Calculated properties

| Formula | Symmetry | Method | Remark | Result | experimental value |
|---|---|---|---|---|---|
| Zn3V2O8 | Cmce | Boltzmann equation in the hybrid HSE06 | - | wave-like tunneling fraction of κL at 300 K from the Boltzmann transport equation with HSE06 24.62 %; ratio of the largest to the smallest principal lattice thermal conductivity at 300 K calculated with the HSE06 hybrid functional 1.36; HSE06 lattice thermal conductivity along the least conductive direction at 300 K 2.07 W/(m K); mean relative phonon linewidth at 300 K (HSE06) 5.2 %; average lattice thermal conductivity at 300 K from the Boltzmann transport equation (HSE06) 2.41 W/(m K) | - |
| SnLa₂Se | I4₁/amd | Boltzmann equation in the hybrid HSE06 | - | wave-like tunneling fraction of κL at 300 K from the Boltzmann transport equation with HSE06 2.25 %; average phonon linewidth-to-frequency ratio at 300 K from the Boltzmann transport equation with HSE06 0.74 % | - |
| ZrMgN₂ | I4₁/amd | Boltzmann equation in the hybrid HSE06 | - | wave-like tunneling fraction of κL at 300 K from the Boltzmann transport equation with HSE06 3.58 %; lattice thermal conductivity anisotropy ratio κ_max/κ_min at 300 K (BTE, HSE06) 1.23; lattice thermal conductivity along the least conductive direction at 300 K (BTE, HSE06) 11.04 W/(m K); average phonon linewidth-to-frequency ratio at 300 K from the Boltzmann transport equation with HSE06 1.71 %; average lattice thermal conductivity at 300 K (HSE06) 12.7 W/(m K) | - |
| SnHgRb₂Te₄ | I-42m | Boltzmann equation in the hybrid HSE06 | - | wave-like tunneling fraction of κL at 300 K from the Boltzmann transport equation with HSE06 15.41 %; lattice thermal conductivity anisotropy ratio κ_max/κ_min at 300 K (BTE, HSE06) 2.88; lattice thermal conductivity along the least conductive direction at 300 K (BTE, HSE06) 0.31 W/(m K); average phonon linewidth-to-frequency ratio at 300 K from the Boltzmann transport equation with HSE06 5.23 %; average lattice thermal conductivity at 300 K (HSE06) 0.50 W/(m K) | - |
| AgCuInGaTe4 | I-4 | Boltzmann equation in the hybrid HSE06 | - | wave-like tunneling fraction of κL at 300 K from the Boltzmann transport equation with HSE06 2.06 %; lattice thermal conductivity anisotropy ratio κ_max/κ_min at 300 K (BTE, HSE06) 1.00; lattice thermal conductivity along the least conductive direction at 300 K (BTE, HSE06) 3.80 W/(m K); average phonon linewidth-to-frequency ratio at 300 K from the Boltzmann transport equation with HSE06 2.04 %; average lattice thermal conductivity at 300 K (HSE06) 3.8 W/(m K) | - |
| rhombohedral lanthanum aluminate | - | Boltzmann equation in the hybrid HSE06 | - | wave-like tunneling fraction of κL at 300 K from the Boltzmann transport equation with HSE06 8.16 %; lattice thermal conductivity anisotropy ratio κ_max/κ_min at 300 K (BTE, HSE06) 1.33; lattice thermal conductivity along the least conductive direction at 300 K (BTE, HSE06) 8.07 W/(m K); average phonon linewidth-to-frequency ratio at 300 K from the Boltzmann transport equation with HSE06 2.17 %; average lattice thermal conductivity at 300 K (HSE06) 8.96 W/(m K) | thermal conductivity = 11.5 W/(m K) (295 K, dc heated bar) |
| AlZnON | Pmc2₁ | Boltzmann equation in the hybrid HSE06 | - | wave-like tunneling fraction of κL at 300 K from the Boltzmann transport equation with HSE06 0.62 %; lattice thermal conductivity anisotropy ratio κ_max/κ_min at 300 K (BTE, HSE06) 1.30; lattice thermal conductivity along the least conductive direction at 300 K (BTE, HSE06) 23.12 W/(m K); average phonon linewidth-to-frequency ratio at 300 K from the Boltzmann transport equation with HSE06 1.04 %; average lattice thermal conductivity at 300 K (HSE06) 26.63 W/(m K) | - |
| Sn5Se7 | C2/m | Boltzmann equation in the hybrid HSE06+D3 | relaxed again to a volume 9% smaller than its try's | wave-like tunneling fraction of κL at 300 K from the Boltzmann transport equation with HSE06 19.53 %; average phonon linewidth-to-frequency ratio at 300 K from the Boltzmann transport equation with HSE06 3.91 % | - |
| CuK₂P | Cmcm | Boltzmann equation in the hybrid HSE06 | - | wave-like tunneling fraction of κL at 300 K from the Boltzmann transport equation with HSE06 10.41 %; lattice thermal conductivity anisotropy ratio κ_max/κ_min at 300 K (BTE, HSE06) 1.39; lattice thermal conductivity along the least conductive direction at 300 K (BTE, HSE06) 1.43 W/(m K); average phonon linewidth-to-frequency ratio at 300 K from the Boltzmann transport equation with HSE06 3.15 %; average lattice thermal conductivity at 300 K (HSE06) 1.66 W/(m K) | - |
| ordered Ga₀.₇₅Al₀.₂₅P | P-43m | Boltzmann equation in the hybrid HSE06 | - | wave-like tunneling fraction of κL at 300 K from the Boltzmann transport equation with HSE06 0.34 %; lattice thermal conductivity anisotropy ratio κ_max/κ_min at 300 K (BTE, HSE06) 1.00; lattice thermal conductivity along the least conductive direction at 300 K (BTE, HSE06) 62.15 W/(m K); average phonon linewidth-to-frequency ratio at 300 K from the Boltzmann transport equation with HSE06 0.56 %; average lattice thermal conductivity at 300 K (HSE06) 62.15 W/(m K) | - |
| Sc2SnO5 | Cmc21 | Boltzmann equation in the hybrid HSE06 | - | wave-like tunneling fraction of κL at 300 K from the Boltzmann transport equation with HSE06 2.87 %; lattice thermal conductivity anisotropy ratio κ_max/κ_min at 300 K (BTE, HSE06) 1.28; lattice thermal conductivity along the least conductive direction at 300 K (BTE, HSE06) 12.14 W/(m K); average phonon linewidth-to-frequency ratio at 300 K from the Boltzmann transport equation with HSE06 1.53 %; average lattice thermal conductivity at 300 K (HSE06) 14.3 W/(m K) | - |
| ZnAg₂GeTe₄ | I-4 | Boltzmann equation in the hybrid HSE06 | - | wave-like tunneling fraction of κL at 300 K from the Boltzmann transport equation with HSE06 5.22 %; lattice thermal conductivity anisotropy ratio κ_max/κ_min at 300 K (BTE, HSE06) 1.01; lattice thermal conductivity along the least conductive direction at 300 K (BTE, HSE06) 1.56 W/(m K); average phonon linewidth-to-frequency ratio at 300 K from the Boltzmann transport equation with HSE06 3.40 %; average lattice thermal conductivity at 300 K (HSE06) 1.57 W/(m K) | - |
| Pb₃Sr₂O₈ | P6₃mc | Boltzmann equation in the hybrid HSE06 | - | wave-like tunneling fraction of κL at 300 K from the Boltzmann transport equation with HSE06 13.04 %; ratio of the largest to the smallest principal lattice thermal conductivity at 300 K calculated with the HSE06 hybrid functional 1.37; HSE06 lattice thermal conductivity along the least conductive direction at 300 K 2.33 W/(m K); mean relative phonon linewidth at 300 K (HSE06) 3.0 %; average lattice thermal conductivity at 300 K from the Boltzmann transport equation (HSE06) 2.91 W/(m K) | - |
| Zn₃K₂O₄ | C2/c | Boltzmann equation in the hybrid HSE06 | - | wave-like tunneling fraction of κL at 300 K from the Boltzmann transport equation with HSE06 15.15 %; lattice thermal conductivity anisotropy ratio κ_max/κ_min at 300 K (BTE, HSE06) 1.68; lattice thermal conductivity along the least conductive direction at 300 K (BTE, HSE06) 1.99 W/(m K); average phonon linewidth-to-frequency ratio at 300 K from the Boltzmann transport equation with HSE06 2.89 %; average lattice thermal conductivity at 300 K from the Boltzmann transport equation (HSE06) 2.49 W/(m K); directionally averaged HSE06 κL at 300 K with 20 nm grains 1.54 W/(m K) | - |
| Zn2TiON2 | Cmc21 | Boltzmann equation in the hybrid HSE06 | - | wave-like tunneling fraction of κL at 300 K from the Boltzmann transport equation with HSE06 5.46 %; ratio of the largest to the smallest principal lattice thermal conductivity at 300 K calculated with the HSE06 hybrid functional 1.8; HSE06 lattice thermal conductivity along the least conductive direction at 300 K 3.90 W/(m K); mean relative phonon linewidth at 300 K (HSE06) 2.2 %; average lattice thermal conductivity at 300 K from the Boltzmann transport equation (HSE06) 5.03 W/(m K) | - |
| Li2SiS3 | Cmc21 | Boltzmann equation in the hybrid HSE06 | - | wave-like tunneling fraction of κL at 300 K from the Boltzmann transport equation with HSE06 3.00 %; lattice thermal conductivity anisotropy ratio κ_max/κ_min at 300 K (BTE, HSE06) 1.48; HSE06 lattice thermal conductivity along the least conductive direction at 300 K 5.02 W/(m K); average phonon linewidth-to-frequency ratio at 300 K from the Boltzmann transport equation with HSE06 1.79 %; average lattice thermal conductivity at 300 K from the Boltzmann transport equation (HSE06) 6.25 W/(m K) | - |
| barium indium niobate | Fm-3m | Boltzmann equation in the hybrid HSE06 | - | wave-like tunneling fraction of κL at 300 K from the Boltzmann transport equation with HSE06 8.54 %; lattice thermal conductivity anisotropy ratio κ_max/κ_min at 300 K (BTE, HSE06) 1.00; lattice thermal conductivity along the least conductive direction at 300 K (BTE, HSE06) 4.92 W/(m K); average phonon linewidth-to-frequency ratio at 300 K from the Boltzmann transport equation with HSE06 2.70 %; average lattice thermal conductivity at 300 K (HSE06) 4.92 W/(m K) | - |
| MgCd2ZnTe4 | I-4 | Boltzmann equation in the hybrid HSE06 | - | wave-like tunneling fraction of κL at 300 K from the Boltzmann transport equation with HSE06 1.30 %; lattice thermal conductivity anisotropy ratio κ_max/κ_min at 300 K (BTE, HSE06) 1.04; lattice thermal conductivity along the least conductive direction at 300 K (BTE, HSE06) 5.24 W/(m K); average phonon linewidth-to-frequency ratio at 300 K from the Boltzmann transport equation with HSE06 1.22 %; average lattice thermal conductivity at 300 K (HSE06) 5.4 W/(m K) | - |
| BeCd₃Se₄ | P-43m | Boltzmann equation in the hybrid HSE06 | - | wave-like tunneling fraction of κL at 300 K from the Boltzmann transport equation with HSE06 2.12 %; lattice thermal conductivity anisotropy ratio κ_max/κ_min at 300 K (BTE, HSE06) 1.00; lattice thermal conductivity along the least conductive direction at 300 K (BTE, HSE06) 6.10 W/(m K); average phonon linewidth-to-frequency ratio at 300 K from the Boltzmann transport equation with HSE06 1.13 %; average lattice thermal conductivity at 300 K (HSE06) 6.1 W/(m K) | - |
| In₂Y₄O | P2₁/m | Boltzmann equation in the hybrid HSE06 | - | wave-like tunneling fraction of κL at 300 K from the Boltzmann transport equation with HSE06 5.73 %; mean relative phonon linewidth at 300 K (HSE06) 1.6 % | - |
| ordered Mg₀.₂₅Zn₀.₇₅O | P-43m | Boltzmann equation in the hybrid HSE06 | - | wave-like tunneling fraction of κL at 300 K from the Boltzmann transport equation with HSE06 1.22 %; lattice thermal conductivity anisotropy ratio κ_max/κ_min at 300 K (BTE, HSE06) 1.00; lattice thermal conductivity along the least conductive direction at 300 K (BTE, HSE06) 37.59 W/(m K); average phonon linewidth-to-frequency ratio at 300 K from the Boltzmann transport equation with HSE06 0.97 %; average lattice thermal conductivity at 300 K (HSE06) 37.6 W/(m K) | - |
| aluminum oxyhydroxide | Pmn2₁ | Boltzmann equation in the hybrid HSE06 | - | wave-like tunneling fraction of κL at 300 K from the Boltzmann transport equation with HSE06 0.91 %; lattice thermal conductivity anisotropy ratio κ_max/κ_min at 300 K (BTE, HSE06) 1.83; lattice thermal conductivity along the least conductive direction at 300 K (BTE, HSE06) 21.10 W/(m K); average phonon linewidth-to-frequency ratio at 300 K from the Boltzmann transport equation with HSE06 0.70 %; average lattice thermal conductivity at 300 K from the Boltzmann transport equation (HSE06) 27.51 W/(m K); directionally averaged HSE06 κL at 300 K with 20 nm grains 12.47 W/(m K) | thermal conductivity = 10.9 W/(m K) (polycrystal, 295 K, time-domain thermoreflectance) |
| HfGd₂O₅ | Cmcm | Boltzmann equation in the hybrid HSE06 | - | wave-like tunneling fraction of κL at 300 K from the Boltzmann transport equation with HSE06 3.48 %; mean relative phonon linewidth at 300 K (HSE06) 1.8 % | - |